Calculated properties

UMn2B2 (space group I4/mmm) by GGA-PBE => maximum on-site magnetic moment 0.62 μ_B, J_s 0.01 T, magnitude of the spin polarization at the Fermi level 39 %
TaFeB (space group P-62m) by GGA-PBE => maximum on-site magnetic moment 0.90 μ_B, J_s 0.07 T, magnitude of the spin polarization at the Fermi level 6 %, ferromagnetic stabilization energy relative to the lowest competing magnetic order -10 meV per magnetic atom
Mn3Fe2Cl12 (space group R-3) by r²SCAN+rVV10 => maximum on-site magnetic moment 4.35 μ_B, J_s 0.16 T, ferromagnetic stabilization energy relative to the lowest competing magnetic order -172.4 meV per magnetic atom
ThCo2Be2 (space group I4/mmm) by r2SCAN meta-GGA => maximum on-site magnetic moment 0.65 μ_B, J_s 0.00 T, magnitude of the spin polarization at the Fermi level 0.0 %, ferromagnetic stabilization energy relative to the lowest competing magnetic order -7 meV per magnetic atom
NiFe2O4 (space group P-1) by r²SCAN+U => maximum on-site magnetic moment 3.96 μ_B, J_s 0.00 T, ferromagnetic stabilization energy relative to the lowest competing magnetic order -183.7 meV per magnetic atom [experimental value: NiFe2O4 (inverse spinel, Fd-3m): ordered moment 4.86 μB (for Fe, tetrahedral A site, neutron diffraction); NiFe2O4 (trevorite, Fd-3m): saturation magnetisation 0.339 T]
Mn2Ga5 (space group P4/mbm) by GGA-PBE => maximum on-site magnetic moment 2.31 μ_B, J_s 0.49 T, magnitude of the spin polarization at the Fermi level 18 %, ferromagnetic stabilization energy relative to the lowest competing magnetic order 9 meV per magnetic atom [experimental value: ordered moment 1.777 μB (for Mn, neutron diffraction), saturation moment per atom 0.3871 μB (magnetisation measurement)]
beta-TiBr3 by r²SCAN+U+rVV10 => maximum on-site magnetic moment 0.80 μ_B, J_s 0.00 T, ferromagnetic stabilization energy relative to the lowest competing magnetic order -150 meV per magnetic atom
FeVSb2O8 (space group Imm2) by r²SCAN+U => maximum on-site magnetic moment 4.00 μ_B, J_s 0.26 T, ferromagnetic stabilization energy relative to the lowest competing magnetic order -50 meV per magnetic atom
MnFeGe (space group P4/nmm) by r²SCAN+rVV10 => maximum on-site magnetic moment 3.21 μ_B, J_s 1.57 T, magnitude of the spin polarization at the Fermi level 13 %, ferromagnetic stabilization energy relative to the lowest competing magnetic order 23 meV per magnetic atom
LiFeCrOsO6 (space group R3) by r2SCAN meta-GGA => maximum on-site magnetic moment 3.79 μ_B, J_s 0.58 T, ferromagnetic stabilization energy relative to the lowest competing magnetic order 3 meV per magnetic atom
NiMoN2 (space group P63/mmc) by r2SCAN meta-GGA => maximum on-site magnetic moment 1.35 μ_B, magnitude of the spin polarization at the Fermi level 0.0 %, ferromagnetic stabilization energy relative to the lowest competing magnetic order -110.3 meV per magnetic atom
Mn3Co3B2C (space group P-6) by r2SCAN meta-GGA => maximum on-site magnetic moment 3.07 μ_B, J_s 1.77 T, magnitude of the spin polarization at the Fermi level 59 %, ferromagnetic stabilization energy relative to the lowest competing magnetic order 99 meV per magnetic atom
TlFeO3 (space group P63/mmc) by r²SCAN+rVV10 => maximum on-site magnetic moment 3.70 μ_B, J_s 0.00 T, ferromagnetic stabilization energy relative to the lowest competing magnetic order -235 meV per magnetic atom
CeSc3(BO3)4 (space group R32) by GGA-PBE => maximum on-site magnetic moment 0.95 μ_B, J_s 0.05 T, ferromagnetic stabilization energy relative to the lowest competing magnetic order 0.0 meV per magnetic atom
VOsSi (space group Pnma) by r2SCAN meta-GGA => maximum on-site magnetic moment 1.24 μ_B, J_s 0.00 T, magnitude of the spin polarization at the Fermi level 0.0 %, ferromagnetic stabilization energy relative to the lowest competing magnetic order -43.7 meV per magnetic atom
VNi2Rh (space group I4/mmm) by r2SCAN meta-GGA => maximum on-site magnetic moment 0.30 μ_B, J_s 0.09 T, magnitude of the spin polarization at the Fermi level 53 %
CaY2C (space group P63/mmc) by r2SCAN meta-GGA => maximum on-site magnetic moment 0.06 μ_B, J_s 0.05 T, magnitude of the spin polarization at the Fermi level 50 %, ferromagnetic stabilization energy relative to the lowest competing magnetic order 15.3 meV per magnetic atom
Li2CrAs2 (space group I-42d) by GGA-PBE => maximum on-site magnetic moment 2.15 μ_B, J_s 0.23 T, magnitude of the spin polarization at the Fermi level 100 %, ferromagnetic stabilization energy relative to the lowest competing magnetic order 93 meV per magnetic atom
CsWF4 (space group P4/mmm) by r²SCAN+U => maximum on-site magnetic moment 1.47 μ_B, J_s 0.00 T, ferromagnetic stabilization energy relative to the lowest competing magnetic order -69 meV per magnetic atom
FeNbBr6 (space group C2) by r²SCAN+U => maximum on-site magnetic moment 3.59 μ_B, J_s 0.14 T, ferromagnetic stabilization energy relative to the lowest competing magnetic order -8 meV per magnetic atom
Cs2IrF6 (space group P-3m1) by GGA-PBE => maximum on-site magnetic moment 0.50 μ_B, J_s 0.00 T, ferromagnetic stabilization energy relative to the lowest competing magnetic order -3 meV per magnetic atom
CoO2 (space group P42/mnm) by r2SCAN meta-GGA => maximum on-site magnetic moment 0.55 μ_B, J_s 0.46 T, magnitude of the spin polarization at the Fermi level 98 %, ferromagnetic stabilization energy relative to the lowest competing magnetic order 33 meV per magnetic atom
NiF3 (space group C2/c) by r²SCAN+U => maximum on-site magnetic moment 1.00 μ_B, J_s 0.27 T, ferromagnetic stabilization energy relative to the lowest competing magnetic order 10 meV per magnetic atom
NiCoMnF6 (space group Cmmm) by r²SCAN+U => maximum on-site magnetic moment 4.25 μ_B, J_s 0.11 T, ferromagnetic stabilization energy relative to the lowest competing magnetic order -22 meV per magnetic atom
Fe2Ge3As3 (space group C2) by r2SCAN meta-GGA => maximum on-site magnetic moment 2.93 μ_B, J_s 0.00 T, ferromagnetic stabilization energy relative to the lowest competing magnetic order -118.4 meV per magnetic atom
V2O3 (space group Cmc21) by GGA-PBE => maximum on-site magnetic moment 1.38 μ_B, J_s 0.57 T, magnitude of the spin polarization at the Fermi level 100 %, ferromagnetic stabilization energy relative to the lowest competing magnetic order 28 meV per magnetic atom [experimental value: V2O3 (monoclinic): ordered moment 1.2 μB (for V, low-temperature phase)]
KMn2F6 (space group Fm-3m) by r²SCAN+U => maximum on-site magnetic moment 3.86 μ_B, J_s 0.81 T, magnitude of the spin polarization at the Fermi level 100 %, ferromagnetic stabilization energy relative to the lowest competing magnetic order 18 meV per magnetic atom
CsCrSnCl6 (space group F-43m) by r²SCAN+U => maximum on-site magnetic moment 2.84 μ_B, J_s 0.00 T, ferromagnetic stabilization energy relative to the lowest competing magnetic order -15 meV per magnetic atom
Fe2O3 (space group C2) by r²SCAN+U => maximum on-site magnetic moment 3.91 μ_B, J_s 0.53 T, ferromagnetic stabilization energy relative to the lowest competing magnetic order -241.1 meV per magnetic atom [experimental value: Fe2O3 (α, corundum, R-3c): ordered moment 5 μB (for Fe); Fe2O3 (γ (maghemite, defect spinel), Fd-3m): saturation magnetisation 0.511 T]
CoWO4·H2O (space group C2/m) by r²SCAN+U => maximum on-site magnetic moment 2.57 μ_B, J_s 0.00 T, ferromagnetic stabilization energy relative to the lowest competing magnetic order -11 meV per magnetic atom
NaMn2SbO6 (space group C2/m) by r2SCAN meta-GGA => maximum on-site magnetic moment 3.26 μ_B, J_s 0.00 T, ferromagnetic stabilization energy relative to the lowest competing magnetic order -37 meV per magnetic atom
Na2Fe(O2)(PO4) (space group P-1) by r²SCAN+U => maximum on-site magnetic moment 3.87 μ_B, J_s 0.00 T, ferromagnetic stabilization energy relative to the lowest competing magnetic order -47 meV per magnetic atom